Compound	Symmetry	Case	measured	Functional	Remark	Result
PbPt10GeP2	I4/mmm	-	-	r2SCAN+SOC	-	density of states within about 0.4 eV of the Fermi level 0.395 states/eV per atom
RuW4Ta5	P4/mmm	(110) face, 9.0 Å film	-	r²SCAN	-	density of states within about 0.2 eV of the Fermi level 0.766 states/eV per atom
ZnCo3	P4/mmm	(110) face, 8.9 Å film	-	r²SCAN	-	mean distance to the nearest neighbour 2.454 Å; distance between the film's outermost nuclei 7.555 Å; shortest distance between two atoms 2.387 Å
LiC2H3O5	P1	substitutional N impurity at the O site (N_O) (site 4 of 5), 1 in 20	-	PBEsol	-	calculated widest gap near the Fermi level 2.963 eV; calculated gap between filled and empty levels 0.104 eV
triiron aluminide	-	(10-10) thin film, about 9 Å thick ({10-10} on the underlying hexagonal axes)	-	PBEsol+DMFT	-	largest lasting moment of a d shell in the paramagnet 2.033 μB; largest instantaneous moment of a d shell 2.450 μB
La3Au2Si4	C2/m	-	-	PET-OMAD-S (machine-learned potential)	-	volume 22.0 Å³ per atom
VCoSi	R-3m	-	VCoSi (Pnma): volume 12.23 Å³/atom (293 K, diffraction)	PBEsol	-	volume 13.2 Å³ per atom
Y3C2	-	(11-20) thin film, about 7 Å thick, with Sc for the outermost Y	-	r²SCAN	-	work function 2.77 eV
AlIn2Zr	I4/mmm	(100) face, 6.2 Å film	-	HSE06	-	calculated band gap 0.00 eV
Ge6Si3C	I-4m2	substitutional N impurity at the C site (N_C), 1 in 5	-	HSE06	-	substitution energy -0.13 eV
Ga2Co3Fe3	Pmmm	neutral Co-on-Ga antisite (Co_Ga), 32-atom cell, from the pure elements	-	PBEsol	-	formation energy 0.80 eV
ScAl4N5	Cm	O substituting for N (site 4 of 5), 1 in 15	Sc0.20Al0.80N (wurtzite, P63mc): band gap 5.4 eV (film, optical absorption)	r²SCAN	-	calculated widest gap near the Fermi level 3.212 eV; calculated gap between filled and empty levels 0.000 eV
LiO2Cl	-	nanosheet	-	r²SCAN	-	electron affinity 1.49 eV
TiWNb2C4	R3m	neutral Ti-on-W antisite (Ti_W), 32-atom cell	-	HSE06	-	density of states within about 0.4 eV of the Fermi level 0.252 states/eV per atom
Ag	Fm-3m	(311) surface, 4.9 Å film	Ag (Fm-3m): mean surface energy 1.14 J/m²	HSE06	doubtful: it includes the strain energy of another functional's geometry	surface energy 0.90 J/m²
FeCo2Pt5Ni2	P2/m	-	-	r²SCAN	-	magnetic moment 1.11 μB per atom
GdZnPO	R-3m	(11-20) surface, 9.7 Å film	-	PBEsol	-	ionization energy 4.06 eV
RuSr3C4	C2/m	-	-	r2SCAN+SOC	-	density of states within about 0.2 eV of the Fermi level 0.135 states/eV per atom
In2Li2SiS6	Cc	neutral Li-on-Si antisite (Li_Si), 44-atom cell, from the pure elements	-	PBEsol	-	formation energy 2.62 eV
ZnMoN2	P63mc	(11-20) surface, 4.3 Å film	-	r2SCAN+SOC	-	electron affinity 4.62 eV
Ta6Cr5Mn	Immm	(001) surface, 6.5 Å film	-	r2SCAN+SOC	-	work function 4.63 eV
ordered ZnS0.5Te0.5	Cm	neutral S-on-Zn antisite (S_Zn) (site 2 of 6), 36-atom cell, from the pure elements	-	r²SCAN	-	formation energy 3.01 eV
MgCdZn2O4	I-4m2	(100) surface, 4.4 Å film	-	HSE06	-	calculated band gap 2.08 eV
Ir3Co4	R3m	(11-20) surface, 5.2 Å film	-	r²SCAN	doubtful	work function 4.77 eV